Computed values

Crystal & Symmetry & Case & Functional & Remark & Cell volume per atom [Å3/atom] & measured \\
\hline
InPbSe & R-3m & - & LDA & doubtful: it relaxed to a cell whose proportions differ from the given one's by over 8% & 31.2 & - \\
CaHfLa$_{2}$Zn$_{4}$ & R$\bar{3}$m & -1% uniaxial strain along [0001] & PBEsol & - & 22.5 & - \\
Si6C5Ge & P31m & - & PBE+D3(BJ) & - & 11.8 & - \\
cadmium(II) sulfide & P6$_{3}$/mmc & +1% biaxial strain in the (11-20) plane & PBEsol+D3 & - & 19.9 & unstrained CdS (F-43m): volume 24.81 Å³/atom (diffraction) \\